PW91 run on Ruddlesden-Popper Sr2TiO4 in I4/mmm, +1% biaxial strain in the (110) plane finished: atomic volume = 14.1 Å3/atom [measured: unstrained Sr2TiO4 (I4/mmm): volume = 13.58 Å³/atom (diffraction)]
RPBE run on VNbC2 in P4/mmm finished: C13 = 115.8 GPa, C33 = 621.7 GPa, C44 = 169.3 GPa, Poisson's ratio from the Hill-averaged bulk and shear moduli = 0.218, aggregate compressional wave velocity V_P = 9.058 km s⁻¹, transverse acoustic velocity v_T in polycrystalline form = 5.442 km s⁻¹
PBEsol run on LiNbO3-type NiTiO3 finished: theoretical smallest direct gap = 1.012 eV
PBE0@PBE run on CsRbClI in P4mm, -3.6% biaxial strain in the (001) plane finished: theoretical smallest direct gap = 5.851 eV
r²SCAN run on Ge2ZrHfO6 in P4/mmm finished: theoretical smallest direct gap = 1.749 eV
PBE run on Mg5ZnS6 in Cmmm finished: orientationally averaged effective hole mass (harmonic average) = 0.566 m_e, polycrystalline shear modulus in the Voigt-Reuss-Hill approximation = 50.76 GPa, Young's modulus E in the Hill approximation = 124.6 GPa, Poisson's ratio from the Hill-averaged bulk and shear moduli = 0.228, aggregate compressional wave velocity V_P = 6.953 km s⁻¹
WC run on Hf3ZrC2N2 in I4/mmm finished: mean density of states in a window of roughly ±0.2 eV centred on E_F = 0.229 states/eV per atom
PBEsol run on CoF2 in P42/mnm, +2.25% shear strain between [100] and [001] finished: nearest-neighbor distance averaged over all atoms = 1.977 Å, minimum first-shell distance around Co = 1.977 Å, d_max from Co to its first coordination shell = 2.054 Å
GW (G0W0 from PBE) run on CuAu-ordered Ga2PAs, +1% uniaxial strain along [001], other dimensions held finished: theoretical band gap = 1.57 eV [measured: unstrained Ga2PAs (alloy, F-43m): band gap = 2.0 eV (300 K)]
PBEsol run on GeSi5C6 in P3m1 finished: atomic volume = 10.6 Å3/atom
PBEsol run on La3FeAl2O9 in P4/mmm, +0.8% biaxial strain in the (001) plane finished: mean density of states in a window of roughly ±0.4 eV centred on E_F = 0.196 states/eV per atom, spin polarisation near the Fermi level = -62.73 %, E_strained − E_unstrained = 1.646 meV/atom, mean in-plane normal stress in the tension-positive convention = 3.163 GPa
PET-OMat-S (machine-learned potential) run on Ga4NPSb2 in R3m finished: B_0 = 56 GPa